Mn3Fe4Pd3Ni4 (P4mm), Cu substituting for Ni (site 4 of 4), 25% Cu by BEEF-vdW → electronic DOS in a window of about ±0.4 eV centered on the Fermi energy 0.860 states/eV per atom, degree of spin polarisation around EF -63.17 %, total magnetic moment per cell 25.69 μB, maximum atom-resolved spin moment 3.824 μB
Mn4AlZn3 (Im-3m, cubic) by LDA → electronic DOS in a window of about ±0.4 eV centered on the Fermi energy 0.696 states/eV per atom, degree of spin polarisation around EF -52.94 %, maximum atom-resolved spin moment 2.389 μB, spin-orbit-induced magnetic anisotropy energy (positive for an easy axis) 0.000 meV atom⁻¹, K_MCA (> 0 for an easy axis) 0.000 MJ/m³, mL (most magnetic element) 0.032 μB
MgY2 (Cmcm, orthorhombic), (0 0 1) surface plane, film 8.1 angstroms in thickness by PBEsol → vacuum work function 3.51 eV
AlIn4As2Sb3 (Cm, monoclinic) by PET-MAD-S 1.6+D3(BJ) (machine-learned potential) → Hill shear modulus 23.27 GPa, VRH-averaged elastic modulus E 60.54 GPa, highest zone-center phonon frequency of the computed cell 337.6 cm^-1, excess enthalpy over a mechanical mixture of Cm In5As2Sb3 and Cm Al5As2Sb3 4.043 meV atom⁻¹, Hill-averaged Poisson ratio 0.301, calculated Vickers hardness (empirical relation) 3.513 GPa
YScAsTe (R3m, rhombohedral), (11-20) surface plane, film 10.0 angstroms in thickness by HSEsol → vacuum work function 3.41 eV
NaLi3NpO5 (Cm, monoclinic) by PBEsol → E_form -2.35 eV per atom
Fe2Rh5AuAl4 (I4/mmm) by PBEsol+DMFT → calculated band gap Eg 0.00 eV
ScAl4N5 (I-4m2, tetragonal) by DD-PBE0 → calculated widest gap in the density of states around EF 4.273 eV, calculated gap between the highest occupied and lowest unoccupied levels 4.273 eV; vs expt.: Al0.8Sc0.2N (alloy, P63mc): band gap 5.0 eV (film, absorption edge from spectroscopic ellipsometry)
AgNCO (P21/m), H substituting for O, 1 in 8 by HSE06+D3(BJ) (remark: doubtful: it includes the strain energy of another functional's geometry) → energy of substitution 1.70 eV
MoSi3C4 (Cm, monoclinic) by PBEsol (remark: without LO-TO splitting) → highest phonon wavenumber at q = 0 (without LO–TO splitting) 788 cm^-1
MgCd3SSe3 (Cm, monoclinic) by PET-MAD-S 1.6 (machine-learned potential) → E_form -0.96 eV per atom
Sr2Ru3O8 (C2/m, monoclinic), (1 1 0) surface plane, film 5.4 angstroms in thickness by AM05 (remark: doubtful) → vacuum work function 3.22 eV